DFT-r2SCAN run on B1 NdSb finished: atomic volume = 32.8 Å³ per atom [lab value: volume = 31.54 Å³/atom (diffraction)]
DFT-r2SCAN run on rhombohedral HfCo₃B₂ (R3̄m, no. 166) finished: atomic volume = 9.9 Å³ per atom [lab value: HfCo3B2 (P6/mmm): volume = 10.27 Å³/atom (diffraction)]
r²SCAN+D4 run on Rh2TeBr5 (P-1) finished: atomic volume = 25.8 Å³ per atom
DFT-r2SCAN run on hexagonal LaAuS₂ (P6₃/mmc, no. 194) finished: atomic volume = 31.2 Å³ per atom
DFT-PBE run on orthorhombic ordered EuBr₀.₅Cl₁.₅ (Pmn2₁, no. 31) finished: atomic volume = 26.9 Å³ per atom
r²SCAN+U run on tetragonal NiCrIO₆ (P4₂nm, no. 102) finished: atomic volume = 10.5 Å³ per atom
DFT-r2SCAN run on rhombohedral SrCrF₆ (R3̄, no. 148) finished: atomic volume = 12.3 Å³ per atom [lab value: SrCrF6 (R-3m): volume = 12.52 Å³/atom (diffraction)]
r²SCAN+U run on rhombohedral Li₄Fe₃AlO₈ (R3̄m, no. 166) finished: atomic volume = 8.9 Å³ per atom